First-principles data

- ordered InP0.75As0.25 (space group P-43m, cubic): DFT-LDA volume 25.3 Å³/atom
- NaI (space group Fm-3m): DFT-LDA volume 30.8 Å³/atom [experiment: volume = 33.90 Å³/atom (diffraction)]
- fluorite-type PtSn2: GGA-PBEsol volume 22.4 Å³/atom [experiment: volume = 22.19 Å³/atom (diffraction)]
- 2H-Si0.5Ge0.5, -2.4% biaxial strain in the (0001) plane: Tersoff (force field) volume 20.5 Å³/atom
- cubic lithium iodide, -1% uniaxial strain along [001]: MACE-MPA-0 (machine-learned potential) volume 27.6 Å³/atom [experiment: unstrained LiI (Fm-3m): volume = 27.00 Å³/atom (diffraction)]
- calcium acetylide-I, +3% uniaxial strain along [110]: PW91 volume 16.4 Å³/atom [experiment: unstrained CaC2 (P-1): volume = 16.32 Å³/atom (diffraction)]
- Mg-In compound Mg3In2 (space group R-3m, rhombohedral): GGA-PBE volume 24.3 Å³/atom
- bct indium metal, +0.5% biaxial strain in the (110) plane: GGA-PBE volume 28.0 Å³/atom [experiment: unstrained In (I4/mmm): volume = 25.49 Å³/atom (diffraction)]
- Ti-Ag compound Ti2Ag (space group I4/mmm, tetragonal), +1.5% biaxial strain in the (001) plane: EAM (force field) volume 18.0 Å³/atom
- NaCl-type yttrium monoarsenide, -4.5% biaxial strain in the (001) plane: optB86b-vdW volume 22.4 Å³/atom [experiment: unstrained YAs (Fm-3m): volume = 24.21 Å³/atom (diffraction)]
- 6H-SiC (space group P63mc): MEAM (force field) volume 10.4 Å³/atom [experiment: volume = 10.36 Å³/atom (6-layer polytype, diffraction)]
- ordered K0.25Na0.75F (space group Pm-3m, cubic): PET-MAD-S 1.6 (machine-learned potential) volume 14.4 Å³/atom
- CuAu-ordered GaP0.5As0.5: GGA-PBEsol volume 21.3 Å³/atom
- rocksalt table salt: revTPSS volume 22.6 Å³/atom [experiment: volume = 22.43 Å³/atom (298 K, diffraction)]
- Ca4SeO3 (space group Pm-3m, cubic): PET-OMAD-S (machine-learned potential) volume 17.1 Å³/atom
- calcium palladium arsenide (CaPd2As2) (space group I4/mmm, tetragonal): GGA-PBEsol volume 18.6 Å³/atom
- lithium carbide (LiC) (space group Immm, orthorhombic): WC volume 11.5 Å³/atom [experiment: volume = 11.99 Å³/atom (diffraction)]
- C54 titanium disilicide (space group Fddd, orthorhombic): DFT-LDA volume 13.5 Å³/atom [experiment: volume = 14.14 Å³/atom (diffraction)]
- ordered Ga0.5Al0.5P0.5Sb0.5 (space group Pmm2, orthorhombic), -1.2% uniaxial strain along [010]: PBE+D3(BJ) volume 24.1 Å³/atom
- rocksalt strontium sulphide (space group Fm-3m, cubic), +3.6% biaxial strain in the (001) plane: DFT-LDA volume 27.5 Å³/atom [experiment: unstrained SrS (Fm-3m): volume = 27.27 Å³/atom (diffraction)]
- body-centered cubic metallic lithium, at 1 GPa: GGA-PBE volume 19.0 Å³/atom [experiment: Li (Im-3m) at ambient pressure: volume = 21.05 Å³/atom (20 K, diffraction)]
- Li3Sb (space group Fm-3m): PBEsol+D3 volume 16.6 Å³/atom [experiment: volume = 17.64 Å³/atom (diffraction)]
- smithsonite (zinc(II) carbonate): GGA-PBE volume 9.8 Å³/atom [experiment: volume = 9.39 Å³/atom (diffraction)]
- rhombohedral barium titanium oxide (space group R3m, rhombohedral), +0.5% biaxial strain in the (0001) plane: r²SCAN volume 13.1 Å³/atom [experiment: unstrained BaTiO3 (R3m): volume = 12.84 Å³/atom (diffraction)]